DFT results

r²SCAN run on MnZnSb2O7 (C2, monoclinic), ε_[010] = -1.6%, uniaxial finished: net spin moment = 0.45 μB/atom
GGA-PBEsol run on CrPSe4, sheet, -1.2% biaxial strain in its plane finished: net spin moment = 0.50 μB/atom
LDA run on Ca2Cr2O5 (Pbam, orthorhombic) (remark: not the ground state) finished: net spin moment = 0.66 μB/atom
r²SCAN run on HgV2P4O14 (P-1, triclinic), -3% equibiaxial strain in (010) finished: net spin moment = 0.19 μB/atom
r²SCAN run on La3TiAl2O9 (Cmmm, orthorhombic), +0.8% equibiaxial strain in (001) finished: net spin moment = 0.07 μB/atom
PBE+U run on ScV3FeO8 (Cmc21, orthorhombic) finished: net spin moment = 0.15 μB/atom
GGA-PBEsol run on Ba2LaRuO6 (R-3), at 10 GPa finished: net spin moment = 0.30 μB/atom
r²SCAN run on CdSn3Cu2O6 (P4mm, tetragonal) finished: net spin moment = 0.03 μB/atom
LDA run on MnPtNi6 (P4/mmm, tetragonal) finished: net spin moment = 0.80 μB/atom
LDA run on NiO (Fm-3m), -1.5% biaxial strain in the (001) plane (remark: not the ground state) finished: net spin moment = 0.00 μB/atom
GGA-PBE run on Fe5Pt3 (Im-3m) finished: net spin moment = 1.97 μB/atom
r²SCAN run on FeCoPdNi (Pmmm, orthorhombic), -3% equibiaxial strain in (100) finished: net spin moment = 1.47 μB/atom [measured: unstrained Fe0.25Co0.25Ni0.25Pd0.25 (alloy, Fm-3m): saturation moment per atom 1.458 μB (50 K, isothermal magnetization curve)]
RPBE run on MnRhNiSi (F-43m, cubic) finished: net spin moment = 1.08 μB/atom
GGA-PBE run on Co2Pt2GaGe (P-6m2, hexagonal), at the lattice parameters of Co2Pt2SiGe finished: net spin moment = 0.30 μB/atom
GGA-PBE run on YFe3NiC (P6/mmm, hexagonal) finished: net spin moment = 0.81 μB/atom
PBE+U run on Ba2CuNi2O5 (Cmmm, orthorhombic) finished: net spin moment = 0.00 μB/atom
SCAN run on LiRu3Si2 (P6/mmm, hexagonal), at the lattice parameters of YRu3Si2 finished: net spin moment = 0.39 μB/atom
RPBE run on TiTaO4 (P-4m2, tetragonal), under an applied pressure of 8 GPa finished: net spin moment = 0.15 μB/atom
r²SCAN run on Ba2HfRuO6 (P4/mmm, tetragonal), biaxially strained by +1.6% in the (001) plane, cell otherwise fixed (remark: not the ground state) finished: net spin moment = 0.22 μB/atom
WC run on rhombohedral BiFeO3, under an applied pressure of 10 GPa finished: net spin moment = 0.00 μB/atom [measured: BiFeO3 (perovskite): saturation moment per atom 0.01 μB (in a saturating field, 5 K, weak ferromagnetism of canted antiferromagnet, epitaxial film, SQUID magnetometry)]
GGA-PBEsol run on ZrVSe2Te2, nanosheet finished: net spin moment = 0.22 μB/atom
LDA+U run on SrTi2B2O7 (R32), +1.5% uniaxial strain along [11-20] finished: net spin moment = 0.17 μB/atom
revTPSS run on Cr4AlSnC2 (P-6m2, hexagonal) finished: net spin moment = 0.14 μB/atom
GGA-PBE run on MnPd (C2/m, monoclinic) finished: net spin moment = 0.00 μB/atom